crystal & symmetry & system & method & remark & result & experimental value \\
\hline
Na2CuPS4 & I-42m & - & PET-OMat-S (machine-learned potential) & - & softest optical mode frequency at q = 0 (negative if unstable) 49.32 cm-1 & - \\
wurtzite-derived Mg2PN3 & - & -1% [001] uniaxial strain & DFT (PBEsol) & - & softest optical mode frequency at q = 0 (negative if unstable) 233.6 cm-1; ⟨ε_∞⟩ 4.295; long-wavelength index of refraction (isotropic average) 2.072 & - \\
BaHgGa2Al & I-4m2, #119 & - & DFT (PBEsol) & - & softest optical mode frequency at q = 0 (negative if unstable) 53.24 cm-1 & - \\
Hg2InAlCl4 & Cm, #8 & - & r2SCAN meta-GGA & - & softest optical mode frequency at q = 0 (negative if unstable) 11.66 cm-1; ⟨ε_∞⟩ 4.846; long-wavelength index of refraction (isotropic average) 2.201 & - \\
ZrSi2C3 & Imm2 & -1.5% uniaxial strain along [010] & HSE06 hybrid DFT & - & softest optical mode frequency at q = 0 (negative if unstable) 172.5 cm-1 & - \\
Sc3Cu2Zn & P4/mmm, #123 & under uniaxial strain of +1% in the [110] direction, other dimensions fixed & r2SCAN meta-GGA & - & softest optical mode frequency at q = 0 (negative if unstable) 101.0 cm-1 & - \\
SrMgTe2 & R-3m, #166 & - & r2SCAN meta-GGA & - & softest optical mode frequency at q = 0 (negative if unstable) 80.85 cm-1; average lattice thermal conductivity at 300 K 1.974 W/mK; lattice thermal conductivity perpendicular to the c axis at 300 K 1.684 W/mK; lattice contribution to the c-axis thermal conductivity at 300 K 2.553 W/mK; mean phonon thermal conductivity κ_ph at 300 K, excluding phonon-isotope scattering 1.995 W/mK & - \\
rutile GeO2 & P42/mnm & -2.25% biaxial strain in the (110) plane & r2SCAN meta-GGA & - & softest optical mode frequency at q = 0 (negative if unstable) 140.9 cm-1; ⟨ε_∞⟩ 3.859; long-wavelength index of refraction (isotropic average) 1.964 & unstrained GeO2 (P42/mnm): electronic permittivity = 4.4 (along c); unstrained GeO2 (crystalline, 6-coordinated Ge, P42/mnm): refractive index = 2.016 (at 589 nm, mean over crystal directions if anisotropic) \\
NbNi2 & P6/mmm, #191 & same cell size and shape as MoNi2 & DFT-LDA & doubtful & softest optical mode frequency at q = 0 (negative if unstable) -36.32 cm-1 & - \\
In2Al3PAs4 & I-4m2 & at 4 GPa & DFT (PBEsol) & - & softest optical mode frequency at q = 0 (negative if unstable) 42.96 cm-1 & - \\
InGa2Al3P6 & Pmm2, #25 & - & PET-OMAD-S (machine-learned potential) & - & softest optical mode frequency at q = 0 (negative if unstable) 61.52 cm-1; average lattice thermal conductivity at 300 K 22.20 W/mK; mean phonon thermal conductivity κ_ph at 300 K, excluding phonon-isotope scattering 22.51 W/mK & - \\
La2AsTe & P4/mmm, #123 & same cell size and shape as La2AsSe & r2SCAN meta-GGA & - & softest optical mode frequency at q = 0 (negative if unstable) 64.52 cm-1 & - \\
NiPdAg2O4 & P2/m, #10 & - & r2SCAN meta-GGA & - & softest optical mode frequency at q = 0 (negative if unstable) 29.31 cm-1 & - \\
WC-type RuB & - & biaxial ε_∥ = -1%, (10-10) plane & HSE06 hybrid DFT & - & softest optical mode frequency at q = 0 (negative if unstable) 558.6 cm-1 & - \\
ScRu2P2 & I4/mmm, #139 & - & PET-MAD-S 1.6 (machine-learned potential) & - & softest optical mode frequency at q = 0 (negative if unstable) 148.7 cm-1 & - \\
Ir3WO8 & Immm & - & r2SCAN meta-GGA & - & softest optical mode frequency at q = 0 (negative if unstable) 129.8 cm-1 & - \\
Cu2VS4 & P-42m, #111 & biaxial ε_∥ = +0.8%, (001) plane & rVV10 & - & softest optical mode frequency at q = 0 (negative if unstable) 75.79 cm-1 & - \\
BaRh2Sn & R-3m & - & DFT (PBEsol) & - & softest optical mode frequency at q = 0 (negative if unstable) 56.04 cm-1 & - \\
N2SeS2O2 & C2/c, #15 & at 2 GPa & HSE06+D3(BJ) & - & softest optical mode frequency at q = 0 (negative if unstable) 39.85 cm-1 & - \\
MoSe2 & R-3m, #166 & - & r2SCAN+rVV10 & - & softest optical mode frequency at q = 0 (negative if unstable) 157.7 cm-1 & - \\
Li2CdSiSe4 & I-4 & -1.6% uniaxial strain along [100] & DFT (PBEsol) & - & softest optical mode frequency at q = 0 (negative if unstable) 51.77 cm-1 & - \\
RhAl3S6 & R-3 & +0.8% uniaxial strain along [0001] & r2SCAN meta-GGA & - & softest optical mode frequency at q = 0 (negative if unstable) 155.2 cm-1; ⟨ε_∞⟩ 9.602; long-wavelength index of refraction (isotropic average) 3.099 & - \\
ZrCu6Al & P4/mmm, #123 & - & DFT (PBEsol) & - & softest optical mode frequency at q = 0 (negative if unstable) 83.17 cm-1 & - \\
PbZrO3 & P21/m, #11 & at 12 GPa & r2SCAN meta-GGA & - & softest optical mode frequency at q = 0 (negative if unstable) 60.84 cm-1; ⟨ε_∞⟩ 6.028; long-wavelength index of refraction (isotropic average) 2.455 & PbZrO3 (Pbam) at ambient pressure: electronic permittivity = 4.8, refractive index = 2.2 (at 589 nm, greatest principal value) \\